Task: estimate the r2SCAN+rVV10 result for orthorhombic TlPb₂BiO₄ (space group Pmn2₁, no. 31).
Answer: volume 19.5 Å³ per atom

Q: What does r2SCAN meta-GGA give for tetragonal NiC (space group P4/mbm, no. 127)?
A: The volume is 9.2 Å³ per atom.

Q: What does r2SCAN meta-GGA give for triclinic AlRuO₃ (space group P1̄, no. 2)?
A: The volume is 9.6 Å³ per atom.

Task: estimate the r2SCAN+U result for cubic Cs₁₆Ni₇MnF₄₈ (space group Fm3̄m, no. 225).
Answer: volume 19.6 Å³ per atom

Task: estimate the r2SCAN meta-GGA result for monoclinic BaRh₂SiS₆ (space group P2₁/c, no. 14).
Answer: volume 22.2 Å³ per atom

Q: What does r2SCAN meta-GGA give for orthorhombic V₂P (space group Amm2, no. 38)?
A: The volume is 12.6 Å³ per atom.

Q: What does r2SCAN+rVV10 give for LaYTe3 (space group C2/c) (no spin)?
A: The volume is 38.0 Å³ per atom.

Task: estimate the r2SCAN meta-GGA result for LaMg3N3 (space group I4132).
Answer: volume 14.9 Å³ per atom

Q: What does r2SCAN+U give for BiVO3 (space group P21/c)?
A: The volume is 12.0 Å³ per atom.

Task: estimate the r2SCAN+rVV10 result for orpiment (As₂S₃).
Answer: volume 23.6 Å³ per atom
In the lab, it shows a volume of 23.38 Å³/atom (diffraction).

Task: estimate the r2SCAN meta-GGA result for Ca4SnO5 (space group Pmm2).
Answer: volume 15.1 Å³ per atom

Task: estimate the r2SCAN meta-GGA result for orthorhombic ScW₂Ge (space group Pmma, no. 51).
Answer: volume 17.5 Å³ per atom

Q: What does r2SCAN+rVV10 give for rhombohedral Ta₂VBi (space group R3̄m, no. 166)?
A: The volume is 20.6 Å³ per atom.

Q: What does r2SCAN+rVV10 give for monoclinic Ta₃SiBi₂ (space group C2/m, no. 12)?
A: The volume is 23.2 Å³ per atom.

Q: What does r2SCAN meta-GGA give for SrFe4Si2P2 (space group C2/m)?
A: The volume is 15.9 Å³ per atom.

Task: estimate the r2SCAN meta-GGA result for monoclinic Sr₃Y₂Sb₄ (space group C2/c, no. 15).
Answer: volume 32.6 Å³ per atom

Task: estimate the r2SCAN+rVV10 result for Ge3As2Se3 (space group P-1).
Answer: volume 25.8 Å³ per atom

Q: What does r2SCAN+U give for monoclinic SrCuCrF₆ (space group P2₁, no. 4)?
A: The volume is 13.1 Å³ per atom.

Task: estimate the r2SCAN meta-GGA result for tetragonal BaCo₈RuSi₄ (space group I4/mcm, no. 140).
Answer: volume 13.1 Å³ per atom

Q: What does r2SCAN+rVV10 give for orthorhombic MoNi₃As₃ (space group Pnma, no. 62)?
A: The volume is 13.8 Å³ per atom.

Q: What does r2SCAN+rVV10 give for Er2O2(SeO4) (space group I41/acd)?
A: The volume is 12.1 Å³ per atom.

Q: What does r2SCAN meta-GGA give for tetragonal Be₂GeON₂ (space group I4̄m2, no. 119)?
A: The volume is 8.4 Å³ per atom.

Q: What does r2SCAN+rVV10 give for MoMn3As3 (space group Cmcm)?
A: The volume is 16.0 Å³ per atom.

Q: What does r2SCAN+U give for trigonal Lu₂CuFeO₅ (space group P31m, no. 157)?
A: The volume is 13.1 Å³ per atom.